Formula, Space group, System, Method, Volume [Å³/atom], measured
cubic perovskite BaRuO3, Pm-3m, at 8 GPa, PBEsol, 12.0, BaRuO3 (R-3m) at ambient pressure: volume 13.78 Å³/atom (diffraction)
LiAlZr2Se6, Pmm2, at 2 GPa, MACE-MPA-0 (machine-learned potential), 27.2, -
Hf2TiN3, C2/m, -1% [001] uniaxial strain, PET-OMAD-S (machine-learned potential), 10.7, -
LaCu4Al8, I4/mmm, -, r2SCAN, 15.5, -
Cr2TeO6, P42/mnm, -, PBE+U, 10.9, volume 10.35 Å³/atom (diffraction)
AlIn3As4, P-43m, -, r2SCAN, 26.9, -
TiSi2O6, C2, -, r2SCAN, 14.3, -
cubic titanium disulphide, Fd-3m, -, PBEsol, 18.5, TiS2 (C2/m): volume 39.12 Å³/atom (diffraction)